Formula; Symmetry; System; Method; Result; lab value
tetragonal ordered Zr0.5Ti0.5N; P4/mmm; -0.5% uniaxial strain along [001]; DFT-PBEsol; "lattice constant a 3.118 Å; lattice constant c 4.373 Å; density 6.527 g/cm³; mean distance to the nearest neighbour 2.187 Å; shortest distance from Ti to its first shell of neighbours 2.187 Å; longest distance from Ti to its first shell of neighbours 2.205 Å"; -
trigonal TiWTaC3; P3m1; -1.5% biaxial strain in the (0001) plane; DFT-PBEsol; "lattice constant a 3.039 Å; lattice constant c 7.645 Å; density 12.19 g/cm³; mean distance to the nearest neighbour 2.160 Å; shortest distance from Ta to its first shell of neighbours 2.183 Å; longest distance from Ta to its first shell of neighbours 2.199 Å"; -
orthorhombic Sc3Fe2Si3; Cmcm; -; DFT (LDA); "lattice constant a 3.877 Å; lattice constant b 9.723 Å; lattice constant c 12.65 Å; density 4.610 g/cm³; mean distance to the nearest neighbour 2.428 Å; shortest distance from Si to its first shell of neighbours 2.221 Å"; -
Pb2ZrSnO6; Amm2; -1% biaxial strain in the (001) plane; DFT-PBEsol; "lattice constant a 4.086 Å; lattice constant b 8.128 Å; lattice constant c 8.388 Å; density 8.588 g/cm³; mean distance to the nearest neighbour 2.124 Å; shortest distance from Sn to its first shell of neighbours 2.011 Å"; -
W2MoS6; -; 2D sheet; DFT-PBEsol; "lattice constant a 3.144 Å; lattice constant b 16.34 Å; mean distance to the nearest neighbour 2.395 Å; height between the outermost atoms 3.133 Å"; -
CoAgSnSb; Pmn21; -; DFT-PBE; "lattice constant a 3.260 Å; lattice constant b 8.746 Å; lattice constant c 5.547 Å; density 8.554 g/cm³; mean distance to the nearest neighbour 2.655 Å"; -
rhombohedral Sb2SeTe2; R3m; -; PBE+D3(BJ); "lattice constant a 4.194 Å; lattice constant c 29.10 Å; density 6.492 g/cm³; mean distance to the nearest neighbour 2.954 Å"; -
eitelite Na2MgC2O6; -; at 2.5 GPa; DFT-PBE; "lattice constant a 4.951 Å; lattice constant c 16.28 Å; density 2.743 g/cm³; mean distance to the nearest neighbour 1.555 Å; shortest distance from Na to its first shell of neighbours 2.322 Å; longest distance from Na to its first shell of neighbours 2.322 Å"; "Na2MgC2O6 (R-3) at ambient pressure: a = 4.938, c = 16.388 Å (298 K, synchrotron powder XRD); Na2MgC2O6 (eitelite, R-3) at ambient pressure: density 2.733 g/cm³ (calculated from X-ray cell)"
Rb2SrSnIBr5; Pmmm; at 2 GPa; DFT-PBEsol; "lattice constant a 5.644 Å; lattice constant b 5.924 Å; lattice constant c 11.33 Å; density 3.962 g/cm³; mean distance to the nearest neighbour 3.054 Å; shortest distance from Rb to its first shell of neighbours 3.890 Å"; -
orthorhombic TaOS; Cmmm; at 8 GPa; DFT-PBE; "lattice constant a 6.684 Å; lattice constant b 8.465 Å; lattice constant c 3.172 Å; density 8.474 g/cm³; mean distance to the nearest neighbour 2.166 Å"; -
hexagonal ordered W0.5Mo0.5SSe; P-6m2; -0.75% uniaxial strain along [1-100]; PBE+D3(BJ); "lattice constant a 3.194 Å; lattice constant c 12.47 Å; density 7.529 g/cm³; mean distance to the nearest neighbour 2.461 Å; shortest distance from Mo to its first shell of neighbours 2.509 Å; longest distance from Mo to its first shell of neighbours 2.514 Å"; -
trigonal ordered W0.5Mo0.5S1.5Se0.5; P3m1; -; PBE+D3(BJ); "lattice constant a 3.181 Å; lattice constant c 12.27 Å; density 7.025 g/cm³; mean distance to the nearest neighbour 2.425 Å; shortest distance from Mo to its first shell of neighbours 2.397 Å; longest distance from Mo to its first shell of neighbours 2.518 Å"; -
tetragonal Ta2NbMo2C5; I4/mmm; -3% biaxial strain in the (001) plane; DFT-PBE; "lattice constant a 3.039 Å; lattice constant c 22.56 Å; density 11.27 g/cm³; mean distance to the nearest neighbour 2.150 Å; shortest distance from Mo to its first shell of neighbours 2.149 Å; longest distance from Mo to its first shell of neighbours 2.278 Å"; -
hexagonal ZrFe6Ge6; P6/mmm; -; DFT-PBE; "lattice constant a 5.064 Å; lattice constant c 8.099 Å; density 7.960 g/cm³; mean distance to the nearest neighbour 2.525 Å; shortest distance from Ge to its first shell of neighbours 2.491 Å; longest distance from Ge to its first shell of neighbours 2.771 Å"; a = 5.053, c = 8.028 Å (300 K, powder neutron diffraction)
orthorhombic AlBN2; Pmm2; -; r2SCAN+D3(BJ); "lattice constant a 2.751 Å; lattice constant b 6.814 Å; lattice constant c 9.928 Å; density 2.349 g/cm³; mean distance to the nearest neighbour 1.543 Å"; -
tetragonal GeYSbS4; I-4m2; -; DFT-PBEsol; "lattice constant a 5.418 Å; lattice constant c 10.71 Å; density 4.347 g/cm³; mean distance to the nearest neighbour 2.679 Å; shortest distance from Ge to its first shell of neighbours 2.646 Å; longest distance from Ge to its first shell of neighbours 2.709 Å"; -